DFT results

NbGa (Cmcm, #63) by HSE06 → transverse elastic wave velocity in the polycrystal 3.008 km/s, θD^el 394.2 K
magnesium titanate (MgTiO3) (Cmcm, #63) by r2SCAN+D3(BJ) → lowest ω_opt(Γ) (< 0 if imaginary) -68.21 cm^-1, relative permittivity εr (electronic contribution, averaged over directions) 5.187, directionally averaged long-wavelength refractive index 2.277 [measured: MgTiO3 (geikielite (hexagonal), R-3): refractive index = 2.19 (mean index)]
NiAs-type niobium monosulfide, ε_biax = +3% in the (10-10) plane by LDA → lowest ω_opt(Γ) (< 0 if imaginary) 124.1 cm^-1
Si4GePd3 (R3, #146) by r2SCAN → E_form -0.03 eV per atom
ordered Sn0.375Ge0.625 (P-4m2, #115), ε_biax = +1.5% in the (110) plane by r2SCAN → strain along the (110) plane normal -1.236 %
MnPbSeTe (Pmn21) by r2SCAN+rVV10 (remark: not the ground state) → lowest ω_opt(Γ) (< 0 if imaginary) 26.20 cm^-1
Rb2ZrClI3Br2 (Cm, #8), +3% [001] uniaxial strain, lateral dimensions fixed by r2SCAN → lowest ω_opt(Γ) (< 0 if imaginary) 14.64 cm^-1, relative permittivity εr (electronic contribution, averaged over directions) 3.355, directionally averaged long-wavelength refractive index 1.832
CsLaTe2 (R3m) by PET-OMat-S+D3(BJ) (machine-learned potential) → cell volume per atom 42.3 A^3/atom
molybdenum diarsenide (MoAs2) (C2/m, #12), initially C2/m by HSE06 → theoretical bandgap 0.00 eV [measured: band gap = 0 eV (a metal, no gap)]
chalcopyrite magnesium germanium phosphide, ε_biax = -1% in the (100) plane by LDA → theoretical bandgap 1.19 eV [measured: unstrained MgGeP2 (sphalerite, F-43m): band gap = 2.0 eV]
Na3AgLi2Sb2 (P3m1, #156) by PBEsol → θD^el 235.7 K
HfZrInN (P-3m1, #164) by PBEsol (remark: without LO-TO splitting) → highest phonon wavenumber at q = 0 (without LO–TO splitting) 535 cm^-1
CsAgAsCl6 (C2, #5) by r2SCAN+SOC → cell volume per atom 33.9 A^3/atom
bismuth sulfobromide (BiSBr) (P2_1/m, #11), ε_biax = +0.8% in the (100) plane by SCAN+rVV10 → cell volume per atom 30.2 A^3/atom [measured: unstrained BiSBr (Pnma): volume = 26.00 Å³/atom (diffraction)]
tin sesquisulfide (Sn2S3) (C2/m, #12) by rVV10 → lattice parameter a 6.837 Å, lattice parameter b 3.943 Å, unit-cell edge length c 9.185 Å, mass density 4.618 g cm⁻³, mean nearest-neighbour (NN) spacing 2.705 Å, mean nearest-neighbour (NN) distance of sulfur for a coordination number of 3 2.734 Å [measured: Sn2S3 (ottemannite, Pnma): density = 4.806 g/cm³ (calculated from X-ray cell)]
CaZn2WO6 (R3, #146) by r2SCAN → low-frequency dielectric constant 19.7
LaPd4Cu (Cmmm) by PBEsol → theoretical bandgap 0.00 eV
Sc5C3N (P6_3mc, #186), under +4.5% shear between [0001] and [1-100] by PBEsol (remark: doubtful: differences from other cells or methods may come from unequal k-meshes, smearings or other settings) → lowest ω_opt(Γ) (< 0 if imaginary) 35.56 cm^-1
In4As2NP (Cm, #8), uniaxial strain ε = +3% along [001] by PBEsol (remark: without LO-TO splitting) → highest phonon wavenumber at q = 0 (without LO–TO splitting) 441 cm^-1
CaHN (I4mm, #107) by PBEsol → low-frequency dielectric constant 15.3
ordered Hf0.5Zr0.5TiAs (I4mm, #107) by PBEsol → incompressibility 152 GPa
ordered In0.8Al0.2P (Imm2, #44), fixed In4AlAs5 cell by HSE06 → theoretical smallest direct gap 1.160 eV [measured: In0.8Al0.2P (P63mc): band gap = 1.8 eV (nanostructure, 300 K, broad cathodoluminescence peak assigned to the shell)]
FeRu3Pt8 (C2/m, #12) by r2SCAN (remark: not the ground state) → theoretical bandgap 0.00 eV
As2OS2 (Cmc2_1, #36) by LDA (remark: doubtful: it includes the strain energy of another functional's geometry) → E_form -0.47 eV per atom